First-principles data

Compound & Space group & Method & Remark & Result & lab value \\
\hline
δ-aluminium oxide hydroxide & Pmn2$_1$, no. 31 & optB88-vdW & - & lattice constant a 2.854 Å; lattice constant b 4.253 Å; lattice constant c 4.752 Å & a = 2.83 Å (single crystal, 295 K, single-crystal X-ray diffraction, on the paper's own axes) \\
CeAl2 & Fd-3m & vdW-DF3-opt2 & - & lattice constant a 7.917 Å & a = 8.06 Å (C15 (Cu2Mg type), diffraction) \\
LiBa$_4$Ga$_5$Se$_{12}$ & P$\bar{4}$2$_1$c, no. 114 & PBE & - & lattice constant a 13.859 Å; lattice constant c 6.583 Å & a = 13.591, c = 6.515 Å (93 K, diffraction) \\
M-type hexaferrite BaM & - & r²SCAN & - & lattice constant a 5.870 Å; lattice constant c 23.106 Å & a = 5.888, c = 23.189 Å (M-type) \\
chalcopyrite CdGeAs2 & I-42d & HSE06 & - & lattice constant a 6.017 Å; lattice constant c 11.233 Å & a = 5.943, c = 11.217 Å (chalcopyrite, 298 K) \\
hexagonal magnesium diboride & - & BEEF-vdW & - & lattice constant a 3.079 Å; lattice constant c 3.525 Å & a = 3.087, c = 3.524 Å (polycrystal) \\
alpha-titanium aluminium carbide 312 & - & HSEsol & - & lattice constant a 3.037 Å; lattice constant c 18.418 Å & a = 3.072 Å (hexagonal MAX phase (312), synchrotron powder XRD) \\
TmPt$_2$ & Fd$\bar{3}$m, no. 227 & AM05 & - & lattice constant a 7.530 Å & a = 7.556 Å (MgCu2 type (C15)) \\
La$_4$InSbS$_9$ & P4$_1$2$_1$2, no. 92 & r2SCAN0 & - & lattice constant a 10.350 Å; lattice constant c 28.319 Å & a = 10.273, c = 28.312 Å (293 K, diffraction) \\
rock-salt TaC & Fm-3m & BLYP & - & lattice constant a 4.524 Å & a = 4.455 Å (B1 (NaCl), MC_x) \\
disodium hexatitanate & C2/m, no. 12 & PBE & - & lattice constant a 15.265 Å; lattice constant b 3.752 Å; lattice constant c 9.284 Å; cell angle β 99.23 degrees & - \\
CsCl-type TiRu & - & vdW-DF2 & - & lattice constant a 3.142 Å & a = 3.06 Å (CsCl type) \\
Heusler Co2FeGe & Fm-3m & PBE & - & lattice constant a 5.742 Å & a = 5.743 Å \\
ICl & P21/c & PBE0 & it relaxed far from the starting structure & lattice constant a 13.282 Å; lattice constant b 5.028 Å; lattice constant c 11.838 Å; cell angle β 112.65 degrees & - \\
ZrIr & Pm$\bar{3}$m, no. 221 & AM05 & - & lattice constant a 3.263 Å & a = 3.318 Å (diffraction) \\
α-sodium tetrathiophosphate & - & PBE & - & lattice constant a 7.017 Å; lattice constant c 7.163 Å & a = 6.952, c = 7.076 Å (tetragonal) \\
monoclinic GeP & C2/m & r2SCAN+D3 & - & lattice constant a 15.499 Å; lattice constant b 3.628 Å; lattice constant c 9.288 Å; cell angle β 102.92 degrees & a = 15.14, b = 3.638, c = 9.19 Å (on the paper's own axes) \\
dipotassium tetraborate & P$\bar{1}$, no. 2 & MS2 & - & lattice constant a 6.482 Å; lattice constant b 9.641 Å; lattice constant c 10.399 Å; cell angle α 89.40 degrees; cell angle β 77.32 degrees; cell angle γ 78.76 degrees & - \\
CsTbCdSe3 & Cmcm & HSEsol & - & lattice constant a 4.236 Å; lattice constant b 15.891 Å; lattice constant c 11.026 Å & a = 4.261, b = 15.832, c = 11.11 Å (153 K, diffraction, on the paper's own axes) \\
Heusler Ni$_2$HfAl & - & rVV10 & - & lattice constant a 6.115 Å & a = 6.08 Å \\
ErAu & Pm$\bar{3}$m, no. 221 & optB86b-vdW & - & lattice constant a 3.531 Å & a = 3.527 Å (diffraction) \\
tetragonal SrC2 & I4/mmm & r2SCANh & - & lattice constant a 4.099 Å; lattice constant c 6.800 Å & a = 4.11 Å \\
Hg$_3$AsS$_4$Br & P6$_3$mc, no. 186 & HSE06 & - & lattice constant a 7.492 Å; lattice constant c 10.126 Å & a = 7.43, c = 9.364 Å (hexagonal) \\
antifluorite rubidium(I) oxide & Fm$\bar{3}$m, no. 225 & PBE+D3 & - & lattice constant a 6.759 Å & a = 6.74 Å (fluorite, X-ray diffraction) \\
CrB-type YSi & Cmcm & revPBE+D3 & - & lattice constant a 4.217 Å; lattice constant b 10.396 Å; lattice constant c 3.779 Å & a = 4.25 Å (on the paper's own axes) \\
InBr & Cmcm & PBE & - & lattice constant a 4.623 Å; lattice constant b 12.655 Å; lattice constant c 4.677 Å & a = 4.46, b = 12.39, c = 4.73 Å (diffraction, on the paper's own axes) \\
erbium aluminium garnet & Ia$\bar{3}$d, no. 230 & r²SCAN & - & lattice constant a 11.932 Å & a = 11.98 Å (garnet) \\
B1 thorium(IV) carbide & - & r2SCAN0 & - & lattice constant a 5.376 Å & a = 5.346 Å (fcc) \\
KEuPSe$_4$ & P2$_1$/m, no. 11 & RPBE & - & lattice constant a 7.129 Å; lattice constant b 7.165 Å; lattice constant c 9.564 Å; cell angle β 106.98 degrees & a = 6.847, b = 6.952, c = 9.044 Å (crystal structure refinement, on the paper's own axes) \\
D023 hafnium trialuminide & - & HSE06+D3 & - & lattice constant a 3.923 Å; lattice constant c 16.862 Å & a = 3.988, c = 17.157 Å (diffraction) \\
CsCl-type CsAu & Pm-3m & r2SCAN+D4 & - & lattice constant a 4.243 Å & a = 4.263 Å (CsCl type) \\
Fe2As & P4/nmm & LAK & - & lattice constant a 3.890 Å; lattice constant c 5.911 Å & a = 3.627, c = 5.973 Å (Cu2Sb type) \\